Benchmark for C4H8ClN3O (P21/c)

Volume: calculated: r2SCAN+rVV10 9.4 Å³/atom | expt.: 9.70 Å³/atom (120 K, diffraction)